* zinc chromite (ZnCr₂O₄) in Fd3̄m: B3LYP volume 10.6 Å³/atom; vs measured: volume 10.32 Å³/atom (298 K, diffraction)
* tetragonal CsPb₂Br₅: PBEsol, at 300 K with vibrations, on the crystal relaxed again in that volume 35.1 Å³/atom
* thortveitite-type manganese pyrophosphate in C2/m: HSE06+D3 (remark: D3 may have made this false) volume 11.3 Å³/atom; vs measured: volume 11.45 Å³/atom (diffraction)
* Ag₈SiS₆ in Pna2₁: PBEsol (remark: it relaxed far from the starting structure) volume 18.9 Å³/atom; vs measured: volume 19.59 Å³/atom (diffraction)
* hexagonal perovskite Ba₅Nb₄O₁₅: B3LYP volume 14.8 Å³/atom; vs measured: volume 14.28 Å³/atom (298 K, diffraction)
* MnP-type cobalt monophosphide: r2SCAN0 volume 11.5 Å³/atom; vs measured: volume 11.66 Å³/atom (diffraction)
* antimony tetroxide (SbO₂) in Pna2₁: r2SCAN0 volume 12.7 Å³/atom; vs measured: volume 12.90 Å³/atom (diffraction)
* rutile NiF2 in P42/mnm: rVV10 volume 11.4 Å³/atom; vs measured: volume 11.12 Å³/atom (diffraction)
* cesium bismuth bromide perovskite: revPBE+D3 volume 39.7 Å³/atom; vs measured: volume 38.79 Å³/atom (diffraction)
* distorted-rutile niobium dioxide in I4₁/a: HSE06+D3 volume 11.4 Å³/atom; vs measured: volume 11.59 Å³/atom (diffraction)
* colquiriite-type LiSAF: r2SCAN+rVV10 volume 12.5 Å³/atom
* CeNi2Al3 in P6/mmm: B3LYP volume 17.0 Å³/atom
* Cs₂Ag₂TiS₄ in P4₂/mcm: revTPSS volume 27.8 Å³/atom; vs measured: volume 27.35 Å³/atom (153 K, diffraction)
* D022 VNi₃: MACE-MPA-0 (a learned potential that was trained on PBE), at its own relaxed structure and not DFT's volume 11.3 Å³/atom; vs measured: volume 11.14 Å³/atom (diffraction)
* heptachromium tricarbide (Cr₇C₃) in Pnma: PBE+D3 volume 9.2 Å³/atom; vs measured: volume 9.63 Å³/atom (diffraction)
* LaIn₃ in Pm3̄m: revTPSS volume 26.0 Å³/atom